{"formula": "CaMn2SbBi", "sg": "P3m1, no. 156", "case": "under uniaxial strain of +0.8% in the [11-20] direction", "xc": "DFT-LDA", "a [Å]": 4.240, "lattice constant c [Å]": 7.496, "calculated density [g/cm^3]": 6.805, "mean NN distance [Å]": 2.663, "minimum distance from Ca to its nearest neighbors [Å]": 3.086, "longest Ca–X distance (X = first-shell neighbor) [Å]": 3.156}
{"formula": "ordered Sc0.25In0.5Ga0.25N", "sg": "P3m1, no. 156", "xc": "GGA-PBEsol", "a [Å]": 3.445, "lattice constant c [Å]": 11.01, "calculated density [g/cm^3]": 5.876, "mean NN distance [Å]": 2.058}
{"formula": "PbSnCl4", "sg": "C2/m, no. 12", "xc": "rev-vdW-DF2", "a [Å]": 10.76, "b lattice parameter [Å]": 4.433, "lattice constant c [Å]": 7.679, "calculated density [g/cm^3]": 4.367, "mean NN distance [Å]": 2.897, "∠(a, c) of the conventional cell [degrees]": 103.8}
{"formula": "GaAl7As4Sb4", "sg": "Cm", "case": "-1.5% biaxial strain in the (100) plane", "xc": "GGA-PBEsol", "a [Å]": 28.56, "b lattice parameter [Å]": 4.116, "lattice constant c [Å]": 7.114, "calculated density [g/cm^3]": 4.284, "mean NN distance [Å]": 2.495, "minimum distance from As to its nearest neighbors [Å]": 2.440}
{"formula": "ordered Sn0.5Si0.5O2", "sg": "Cc, no. 9", "xc": "r2SCAN meta-GGA", "a [Å]": 9.656, "b lattice parameter [Å]": 5.031, "lattice constant c [Å]": 8.874, "calculated density [g/cm^3]": 3.580, "mean NN distance [Å]": 1.670, "∠(a, c) of the conventional cell [degrees]": 114.9}
{"formula": "Lu4AlNbO10", "sg": "Cc, no. 9", "case": "(001)-plane biaxial strain: +3%", "xc": "GGA-PBE", "a [Å]": 15.30, "b lattice parameter [Å]": 7.059, "lattice constant c [Å]": 10.55, "calculated density [g/cm^3]": 6.769, "mean NN distance [Å]": 1.948, "minimum distance from Al to its nearest neighbors [Å]": 1.782}
{"formula": "ordered Hf0.5Zr0.5Br1.5Cl1.5", "sg": "P31m, no. 157", "xc": "PBE+D3(BJ)", "a [Å]": 6.596, "lattice constant c [Å]": 6.070, "calculated density [g/cm^3]": 4.471, "mean NN distance [Å]": 2.576, "minimum distance from Hf to its nearest neighbors [Å]": 2.514, "longest Hf–X distance (X = first-shell neighbor) [Å]": 3.074}
{"formula": "ordered PbZr0.5Ti0.5O3", "sg": "Fm-3m, no. 225", "case": "at 5 gigapascals", "xc": "r2SCAN meta-GGA", "a [Å]": 8.023, "calculated density [g/cm^3]": 8.353, "mean NN distance [Å]": 2.135, "minimum distance from Pb to its nearest neighbors [Å]": 2.837, "longest Pb–X distance (X = first-shell neighbor) [Å]": 2.837, "volume strain εV [%]": -2.572}
{"formula": "Cu2ZnSnSe4", "sg": "I-42m", "case": "-1.2% biaxial strain in the (001) plane", "xc": "r2SCAN meta-GGA", "a [Å]": 5.623, "lattice constant c [Å]": 11.59, "calculated density [g/cm^3]": 5.684, "mean NN distance [Å]": 2.432, "minimum distance from Zn to its nearest neighbors [Å]": 2.464, "longest Zn–X distance (X = first-shell neighbor) [Å]": 2.464, "lab value": "unstrained Cu2ZnSnSe4 (stannite, I-42m): a = 5.681, c = 11.34 Å (300 K), density 5.675 g/cm³ (300 K, X-ray)"}
{"formula": "α-BiFeO3", "xc": "GGA-PBE", "remark": "not the ground state", "a [Å]": 5.561, "lattice constant c [Å]": 13.85, "calculated density [g/cm^3]": 8.400, "mean NN distance [Å]": 2.056, "minimum distance from O to its nearest neighbors [Å]": 1.981, "longest O–X distance (X = first-shell neighbor) [Å]": 2.052, "lab value": "a = 5.58, c = 13.874 Å (rhombohedral R3c, powder, XRD Rietveld), density 8.33 g/cm³ (rhombohedral R3c, powder, X-ray density, XRD Rietveld)"}
{"formula": "CuZnO2", "sg": "P3m1, no. 156", "xc": "DFT-LDA", "a [Å]": 3.131, "lattice constant c [Å]": 5.186, "calculated density [g/cm^3]": 6.068, "mean NN distance [Å]": 1.912}
{"formula": "NaBiTi2O6", "sg": "R3, no. 146", "xc": "GGA-PBE", "a [Å]": 5.512, "lattice constant c [Å]": 13.84, "calculated density [g/cm^3]": 5.795, "mean NN distance [Å]": 1.976, "minimum pair distance r_min around Bi sites [Å]": 2.321, "lab value": "Na0.5Bi0.5TiO3 (alloy, rhombohedral perovskite, R3c): density 6.01 g/cm³ (ceramic, X-ray density, powder XRD Rietveld)"}
{"formula": "CrNiAs", "sg": "P-62m, no. 189", "xc": "DFT-LDA", "a [Å]": 5.865, "lattice constant c [Å]": 3.605, "calculated density [g/cm^3]": 8.610, "mean NN distance [Å]": 2.311, "minimum distance from Cr to its nearest neighbors [Å]": 2.430, "longest Cr–X distance (X = first-shell neighbor) [Å]": 3.059, "lab value": "a = 6.102, c = 3.654 Å (diffraction)"}
{"formula": "Sn4C3Ge", "sg": "P3m1, no. 156", "case": "at 4 gigapascals", "xc": "rev-vdW-DF2", "a [Å]": 3.657, "lattice constant c [Å]": 12.61, "calculated density [g/cm^3]": 6.636, "mean NN distance [Å]": 2.235, "minimum distance from C to its nearest neighbors [Å]": 2.182, "longest C–X distance (X = first-shell neighbor) [Å]": 2.218}
{"formula": "B1 YSb", "xc": "GGA-PBE", "a [Å]": 6.194, "calculated density [g/cm^3]": 5.889, "mean NN distance [Å]": 3.097, "lab value": "a = 6.165 Å (NaCl type), density 5.97 g/cm³ (cubic)"}
{"formula": "Eu3Ag8B6", "sg": "Fmmm", "xc": "PBE+U", "a [Å]": 5.782, "b lattice parameter [Å]": 9.866, "lattice constant c [Å]": 19.50}
{"formula": "GaAl2N3", "sg": "P3m1", "xc": "GGA-PBE", "a [Å]": 3.158, "lattice constant c [Å]": 15.29, "calculated density [g/cm^3]": 4.167, "mean NN distance [Å]": 1.918, "minimum distance from N to its nearest neighbors [Å]": 1.910, "longest N–X distance (X = first-shell neighbor) [Å]": 1.989}
{"formula": "HgCr2S4", "sg": "Fd-3m", "xc": "GGA-PBEsol", "a [Å]": 10.17, "calculated density [g/cm^3]": 5.470, "mean NN distance [Å]": 2.400, "minimum distance from Hg to its nearest neighbors [Å]": 2.497, "longest Hg–X distance (X = first-shell neighbor) [Å]": 2.497, "lab value": "a = 10.235 Å (spinel), density 5.32 g/cm³ (spinel)"}
{"formula": "LiAuS", "sg": "Fddd, no. 70", "case": "(100)-plane biaxial strain: +1%", "xc": "GGA-PBE", "a [Å]": 8.918, "b lattice parameter [Å]": 9.236, "lattice constant c [Å]": 11.42, "calculated density [g/cm^3]": 6.666, "mean NN distance [Å]": 2.411, "minimum distance from Au to its nearest neighbors [Å]": 2.334, "lab value": "LiAuS (Fddd): a = 8.925, b = 8.969, c = 11.206 Å (153 K, diffraction, on the paper's own axes)"}
{"formula": "ordered Sn0.5Ge0.5O", "sg": "Cm, no. 8", "xc": "rev-vdW-DF2", "a [Å]": 4.949, "b lattice parameter [Å]": 4.591, "lattice constant c [Å]": 11.66, "calculated density [g/cm^3]": 5.598, "mean NN distance [Å]": 2.055, "∠(a, c) of the conventional cell [degrees]": 91.49}
{"formula": "rhombohedral BiAlO3", "case": "(0001)-plane biaxial strain: -3%", "xc": "GGA-PBEsol", "a [Å]": 5.213, "lattice constant c [Å]": 13.50, "calculated density [g/cm^3]": 8.906, "mean NN distance [Å]": 1.951, "minimum distance from Al to its nearest neighbors [Å]": 1.855, "longest Al–X distance (X = first-shell neighbor) [Å]": 1.933, "lab value": "unstrained BiAlO3 (perovskite, R3c): density 8.201 g/cm³ (from unit-cell volume); unstrained BiAlO3 (trigonal, R3c): a = 5.375, c = 13.393 Å"}
{"formula": "LaLuAl2O6", "sg": "P-3m1, no. 164", "xc": "GGA-PBE", "a [Å]": 3.574, "lattice constant c [Å]": 11.46, "calculated density [g/cm^3]": 6.074, "mean NN distance [Å]": 1.956}
{"formula": "Fe3Pd5Ag2", "sg": "C2/m, no. 12", "xc": "GGA-PBE", "a [Å]": 14.00, "b lattice parameter [Å]": 3.939, "lattice constant c [Å]": 5.510, "∠(a, c) of the conventional cell [degrees]": 99.30}
{"formula": "Ti3V2N5", "sg": "R-3m, no. 166", "case": "at 15 gigapascals", "xc": "GGA-PBEsol", "a [Å]": 2.898, "lattice constant c [Å]": 35.35, "calculated density [g/cm^3]": 6.112, "mean NN distance [Å]": 2.040}